Calculated properties

MEAM (force field) gives L12 VPd3 (-1% biaxial strain in the (001) plane) an average volume per atom of 14 Å³ per atom. In experiments on unstrained VPd3 (I4/mmm), the volume is 14.34 Å³/atom (diffraction). DFT-LDA gives Y2Ga2Se (space group R-3m) (+3% biaxial strain in the (0001) plane) an average volume per atom of 22 Å³ per atom. r²SCAN predicts that Ti3Fe4Ga (space group P4/mmm) (+4.5% biaxial strain in the (001) plane) has an average volume per atom of 13 Å³ per atom. PET-OMat-S (machine-learned potential) gives Ag4CuNiSn2 (space group Pm) (+0.5% uniaxial strain along [100]) an average volume per atom of 18 Å³ per atom. GGA-PBEsol gives MoRh3Co2 (space group P-6m2) an average volume per atom of 13 Å³ per atom. r²SCAN gives BaTa4O6 (space group P4/mmm) an average volume per atom of 13 Å³ per atom. HSE predicts that Mg2MnCdSeTe3 (space group Pm, no. 6) (remark: not the ground state) has an average volume per atom of 32 Å³ per atom. SevenNet-0 (machine-learned potential) gives Mn2CrSnS6 (manganese chromium tin sulfide) (space group R3, no. 146) an average volume per atom of 19 Å³ per atom. GGA-PBEsol gives Zr3NiO (zirconium nickel oxide) (space group Cmcm, no. 63) (+0.5% uniaxial strain along [100]) an average volume per atom of 16 Å³ per atom. GGA-PBEsol predicts that Ba2Cr4As4N (space group Pmmm) (spins alternating (100) planes) has an average volume per atom of 19 Å³ per atom. r²SCAN predicts that HfCr3Al2C2 (hafnium chromium aluminum carbide) (space group P3m1, no. 156) has an average volume per atom of 12 Å³ per atom. r²SCAN predicts that TiV2CrC4 (titanium vanadium chromium carbide) (space group R3m, no. 160) (+0.75% biaxial strain in the (0001) plane) has an average volume per atom of 9 Å³ per atom. GGA-PBEsol predicts that Sc4BP2 (space group I4/mmm) has an average volume per atom of 18 Å³ per atom. PET-OMat-S (machine-learned potential) gives CsSnH (cesium tin hydride) (space group P21/m, no. 11) an average volume per atom of 35 Å³ per atom. MACE-MPA-0 (machine-learned potential) gives intermetallic Ru2CoNiAl4 (space group P4/mmm, no. 123) an average volume per atom of 13 Å³ per atom. MACE-MPA-0 (machine-learned potential) predicts that Zr4NbGa3 (space group I4/mmm) has an average volume per atom of 19 Å³ per atom.